Within r²SCAN+rVV10 shifted to the HSE06 gap, ordered K₀.₅Li₀.₅ZnCl₃ [C2/c] is found to have a refractive index at long wavelengths of 1.65, an electronic permittivity of 2.71, a refractive index at 589 nm of 1.67, a birefringence at long wavelengths of 0.017, a birefringence at 589 nm of 0.019 and a Abbe number of 45. CaUV2O9 [Pmn21] was studied in r²SCAN, where its electrons per atom (filled shells, O 2p) equals 4.7 and its band centre from the valence band top (filled shells, O 2p) equals -2.02 eV. Within r²SCAN, Ta₂WRh [P4/mmm] is found to have a states at Fermi level with spin-orbit coupling of 0.65 per eV per atom and a cohesive energy with spin-orbit coupling of 7.25 eV/atom. Within r²SCAN+U, Cs2NpF8 [I4/mmm] is found to have a net magnetic moment of 0.1 μB per atom. Within r²SCAN, SrAu₂(SO₄)₄ [C2/m] is found to have a bulk modulus of 24 GPa. CoMo₂S₄ [C2/c] was studied in r²SCAN, where its largest spin moment within a sphere equals 2.14 μB and its best other order less best altermagnet equals -3.7 meV per magnetic atom. When CoMo2S4 (Cc) is measured, the ordered moment is 2.14 μB (for Co, at a low temperature, by neutron diffraction, on a powder). Within r²SCAN, Ca₃Mg₉Ag₂ [Immm] is found to have a states at the Fermi level per eV per atom of its element (Ca 3d) of 0.77 and a states at the Fermi level per eV per atom of its element (Ag 4d) of 0.027. LaZrSn [I4/mmm] was studied in r²SCAN, where its unscreened plasma energy of free electrons equals 2.59 eV, its least unscreened plasma energy over polarisations equals 1.53 eV, its lowest plasmon equals 13.42 eV, its sunlight absorbed by an opaque piece equals 52 %, its daylight through a 10 nm film equals 32 % and its width of hyperbolic range equals 0.00 eV. Within r²SCAN, Zn₃Sn [P1̄] is found to have a nearest neighbours (Zn–Zn) of 2.53 Å and a nearest neighbours (Zn–Sn) of 2.78 Å. CePtZn [Pnma] was studied in r²SCAN, where its mean Bader charge (Ce) equals 1.48 e, its mean Bader charge (Pt) equals -1.55 e and its mean Bader charge (Zn) equals 0.07 e. Within GW (G0W0 from r²SCAN), In3GaO6 [R-3] is found to have a calculated least direct gap of 3.41 eV, a quasiparticle weight at valence top of 0.77, a quasiparticle weight at conduction bottom of 0.84, a calculated band gap with spin-orbit coupling of 3.30 eV and a calculated least direct gap with spin-orbit coupling of 3.41 eV. Within r²SCAN+U, Ba₂PuAmO₆ [Immm] is found to have an energy above hull of 40 meV/atom and a density of 8.31 g/cm³. Y₂NiIrSi₄ [Amm2] was studied in r²SCAN, where its electrons per atom (filled shells, Y 4d) equals 2.2, its band centre from the Fermi level (filled shells, Y 4d) equals -2.86 eV, its electrons per atom (filled shells, Ni 3d) equals 8.9, its band centre from the Fermi level (filled shells, Ni 3d) equals -2.64 eV, its electrons per atom (filled shells, Ir 5d) equals 8.2 and its band centre from the Fermi level (filled shells, Ir 5d) equals -3.65 eV. Sr₂Ni₄InSb₃ [P4̄m2] was studied in r²SCAN, where its unscreened plasma energy of free electrons equals 4.27 eV, its least unscreened plasma energy over polarisations equals 3.65 eV, its lowest plasmon equals 13.87 eV, its plasmonic quality −ε1/ε2 at 633 nm equals 0.29, its sunlight absorbed by an opaque piece equals 45 % and its daylight through a 10 nm film equals 45 %. Within r²SCAN, Sc2HfGa2 [P4/mbm] is found to have a net magnetic moment of 0.3 μB per atom. Within r²SCAN, NbAgGa₂ [P4/mmm] is found to have an electrons per atom (filled shells, Nb 4d) of 4.6, a band centre from the Fermi level (filled shells, Nb 4d) of -2.39 eV, an electrons per atom (filled shells, Ag 4d) of 9.7, a band centre from the Fermi level (filled shells, Ag 4d) of -5.70 eV, an electrons per atom (filled shells, Ga 4s) of 1.1 and a band centre from the Fermi level (filled shells, Ga 4s) of -7.16 eV.